Calculated properties

When UIr (P21/c) (+4.5% uniaxial strain along [010], other dimensions held) is calculated with optPBE-vdW, the magnetic moment is 0.79 μB/atom. In experiments on unstrained UIr (P21/c), the net moment is 0.25 μB/atom.
We ran DFT-PBEsol on YScSn6 (P4/mmm) and found that its formation energy is -0.44 eV/atom.
When Au2CuSn4 (R-3m) (keeping the Au2AgSn4 lattice) is calculated with HSE03+SOC, the calculated band gap is 0.00 eV.
We ran DFT-r2SCAN on SiGe5N8 (Pm) (remark: doubtful: two programs disagree under PBEsol) and found that its hole mass (harmonic mean over directions) is 6.423 m_e.
When Ag2HgSiSeTe3 (Cm) is calculated with DFT-HSE06, the calculated band gap is 0.84 eV.
We ran optB88-vdW on Ba3In2O6 (I4/mmm) (-1.5% uniaxial strain along [100]) and found that its hole mass (harmonic mean over directions) is 1.018 m_e.
We ran SCAN on NiAgAl4 (P3m1) (remark: doubtful) and found that its density of states within about 0.2 eV of the Fermi level is 0.292 states/eV per atom.
When Ta3CrAl2C2 (P3m1) is calculated with AM05, the density of states within about 0.2 eV of the Fermi level is 0.406 states/eV per atom.
We ran mTASK on Hf6RhGa2 (P-62m) (keeping the Hf6RhSn2 lattice) and found that its calculated band gap is 0.00 eV.
When TiNi2Si6 (Immm) (+2% biaxial strain in the (010) plane, other dimensions held) is calculated with DFT-PBEsol, the density of states within about 0.2 eV of the Fermi level is 0.476 states/eV per atom, the energy relative to the unstrained cell is 9.249 meV/atom and the mean in-plane stress, positive in tension is 5.169 GPa.
We ran r2SCAN+rVV10 on Sb4Te3 (R-3m) and found that its density is 6.403 g/cm³, its mean distance to the nearest neighbour is 3.010 Å, its lattice constant a is 4.314 Å, its lattice constant c is 41.98 Å and its mean distance from the Te site to its first shell of neighbours is 3.091 Å. Experiment gives Sb4Te3 (R-3m) a = 4.26, c = 41.55 Å (laitakarite type).
We ran LAK on Cr3Rh4 (I4/mmm) (-1.5% biaxial strain in the (001) plane) and found that its density of states within about 0.2 eV of the Fermi level is 0.852 states/eV per atom.